Simulation summary

The (100) facet of tetragonal ordered Ge0.75Si0.25 [P-4m2, no. 115] (5.9 Å film, hydrogen-capped) was studied in DFT-LDA, where its calculated minimum direct band gap equals 1.455 eV.

Within HSE06 hybrid DFT, the (11-20) facet of rhombohedral ScAlSb2 [R3m, no. 160] (6.7 Å film) (remark: doubtful: the cell's symmetry or starting geometry may have kept it from a lower structure) is found to have a calculated minimum direct band gap of 0.954 eV.

The (010) facet of orthorhombic silver indium sulfide (4.1 Å film) was studied in HSE06@PBE, where its calculated minimum direct band gap equals 3.188 eV. Experiment gives bulk AgInS2 (Pna21) a band gap of 2.01 eV (10 K, photoluminescence).

Within HSE06@PBE, monoclinic Bi3SbSe2Te4 [Pm, no. 6] is found to have a calculated minimum direct band gap of 0.330 eV.

Within DFT-LDA, a two-dimensional crystal of monoclinic InS (indium monosulfide) [C2/m, no. 12] (1 layer) is found to have a calculated minimum direct band gap of 2.113 eV. In experiments on bulk InS (Pnnm), the smallest direct gap is 2.45 eV (single crystal, 290 K, electroreflectance).

Within HSE06@PBE, a (110)-oriented film of InP (indium phosphide) (about 13 Å thick, with As for the outermost P) is found to have a calculated minimum direct band gap of 1.452 eV.

4H-Ge [P63/mmc] was studied in r2SCAN meta-GGA, where its calculated minimum direct band gap equals 0.241 eV.

A two-dimensional crystal of rhombohedral GeSb2S2Te2 [R3m, no. 160] (2 layers) was studied in rev-vdW-DF2 (remark: doubtful: the gap is so narrow that the bands may be crossed or inverted), where its calculated minimum direct band gap equals 0.156 eV.

Within DFT-LDA, a two-dimensional crystal of trigonal Sc2Ge2S5 [P-3m1, no. 164] (1 layer) is found to have a calculated minimum direct band gap of 0.984 eV.

The (110) surface of NbP [I41md] (14.2 Å film) was studied in HSE03 (remark: doubtful: the gap is so narrow that the bands may be crossed or inverted), where its calculated minimum direct band gap equals 0.187 eV.

The (11-20) facet of rhombohedral Ca2NCl (calcium nitride chloride) [R-3m, no. 166] (9.0 Å film) was studied in HSE06@PBE, where its calculated minimum direct band gap equals 2.044 eV.

Within HSE06@PBE, a two-dimensional crystal of rhombohedral B2O3 (boron oxide) [R-3c, no. 167] (3 layers) is found to have a calculated minimum direct band gap of 7.239 eV.

Within HSE06@PBE, rhombohedral Ca2NBr (calcium nitride bromide) [R-3m, no. 166] is found to have a calculated minimum direct band gap of 3.753 eV.

Within HSE06@PBE, a sheet of Zn2PI [R3m] (2 layers) is found to have a calculated minimum direct band gap of 1.987 eV.

Within DFT-LDA, TiO2 [P3121] is found to have a calculated minimum direct band gap of 3.215 eV. In the lab, TiO2 (anatase, I41/amd) shows a smallest direct gap of 3.5 eV.

Within HSE03, rutile hafnium oxide is found to have a calculated minimum direct band gap of 5.258 eV. When HfO2 (phase not stated) is measured, the smallest direct gap is 5.9 eV.

A sheet of β-InSe [P63/mmc] (3 layers) was studied in HSE06+D3(BJ)-ATM, where its calculated minimum direct band gap equals 1.625 eV. As measured, bulk InSe (P63/mmc) has a band gap of 1.34 eV (single crystal, 17 K, optical absorption edge).

The (10-10) facet of 2H-copper gallium oxide (12.7 Å film) was studied in DFT-LDA, where its calculated minimum direct band gap equals 1.315 eV. As measured, bulk CuGaO2 (Pna21) has a band gap of 1.47 eV (powder, diffuse reflectance absorption edge).

The (110) facet of cubic HgTe (mercury telluride) [F-43m, no. 216] (7.1 Å film) was studied in HSEsol, where its calculated minimum direct band gap equals 1.288 eV. Measurements on bulk HgTe (zincblende, F-43m) find a band gap of 0.0 eV (298 K, zero-gap, direct).

Janus SnSSe [P3m1, no. 156] was studied in HSE06@PBE, where its calculated minimum direct band gap equals 1.999 eV.

The (11-20) surface of SnSi3C4 [P3m1] (8.0 Å film) was studied in HSE06@PBE, where its calculated minimum direct band gap equals 1.094 eV.

A sheet of WMoSe4 [Pm] (2 layers) was studied in r2SCAN+rVV10, where its calculated minimum direct band gap equals 1.488 eV. Measurements on bulk WMoSe4 (alloy, P63/mmc) find a smallest direct gap of 1.6 eV (80 K, reflectance).

Within SCAN, the (010) surface of Cd3Zn2Se4Te [Cm] (6.5 Å film) is found to have a calculated minimum direct band gap of 1.861 eV.

Within DFT (PBE), the (100) facet of orthorhombic ordered InSe0.5S0.5 [Pmn21, no. 31] (4.1 Å film) is found to have a calculated minimum direct band gap of 1.347 eV.

The (100) surface of beta-Ga2O3 [C2/m] (18.2 Å film) was studied in PBE0@PBE, where its calculated minimum direct band gap equals 4.436 eV. In the lab, bulk Ga2O3 (β, monoclinic, C2/m) shows a smallest direct gap of 4.76 eV.

tetragonal ordered Mg0.75Zn0.25S [P4/mmm, no. 123] was studied in DFT-LDA, where its calculated minimum direct band gap equals 1.577 eV.

Within HSE06 hybrid DFT, a two-dimensional crystal of orthorhombic Bi4O4Cl3Br [Amm2, no. 38] (1 layer) is found to have a calculated minimum direct band gap of 3.664 eV.

The (100) facet of orthorhombic HfSnO4 [Cmmm, no. 65] (16.9 Å film) was studied in MS2, where its calculated minimum direct band gap equals 1.784 eV.

Within DFT (PBE), the (100) facet of monoclinic ordered HgSe0.4Te0.6 [C2, no. 5] (20.5 Å film) is found to have a calculated minimum direct band gap of 0.157 eV.

Within DFT (PBE), orthorhombic Ta2O5 (tantalum pentoxide) [Pmmn, no. 59] is found to have a calculated minimum direct band gap of 2.943 eV. When Ta2O5 (Amm2) is measured, the band gap is 4.0 eV (powder, diffuse reflectance).

Within HSE06@PBE, the (100) surface of Ga4AlAs5 [I-4] (18.0 Å film) is found to have a calculated minimum direct band gap of 1.542 eV. When Al0.2Ga0.8As (alloy, F-43m) is measured, the band gap is 1.7 eV (film, host layers of quantum well solar cell).

Within HSE06@PBE, monoclinic BiSb5Se2Te7 [Cm, no. 8] is found to have a calculated minimum direct band gap of 0.401 eV.